Th2RuHgPb2 (P63mc) was studied in r2SCAN meta-GGA, where its calculated Eg equals 0.0 eV. SrRe₄Si₂ (Cmmm, orthorhombic) (ISPIN = 1) was studied in DFT (PBE), where its calculated Eg equals 0.0 eV. Within DFT (PBE), Ag2TeSe (P212121) is found to have a calculated Eg of 0.1 eV. Mn₃Se₄ (Cmmm, orthorhombic) was studied in r2SCAN meta-GGA, where its calculated Eg equals 0.0 eV. SICl₃ (I-43m, cubic) was studied in r2SCAN+D4, where its calculated Eg equals 2.5 eV. Within G0W0 with spin-orbit coupling, LiBaAs (P-6m2, hexagonal) is found to have a calculated Eg of 1.4 eV. Within HSE06+D3, BaSiOTeSe (Pna2₁, orthorhombic) is found to have a calculated Eg of 2.9 eV. Within HSEsol, cubic perovskite CsCdBr₃ (Pm-3m, cubic) is found to have a calculated Eg of 1.8 eV. Experimentally, CsCdBr3 (P63/mmc) has an optical gap of 4.1 eV (experimental value quoted from earlier work). Within r2SCAN meta-GGA, pyrite-type IrS₂ is found to have a calculated Eg of 0.0 eV. When IrS2 (Pnma) is measured, the band gap is 0.9 eV (powder, 300 K, optical absorption). GeO2 (Cmmm) was studied in HSE06 hybrid DFT, where its calculated Eg equals 2.6 eV. Experimentally, GeO2 (rutile, P42/mnm) has an optical gap of 5.35 eV (direct-allowed transition). PtZrSe2S2 (P-3m1) was studied in HSE06 hybrid DFT, where its calculated Eg equals 0.7 eV. AuTaS₄ (I4/mcm, tetragonal) was studied in rev-vdW-DF2, where its calculated Eg equals 0.0 eV.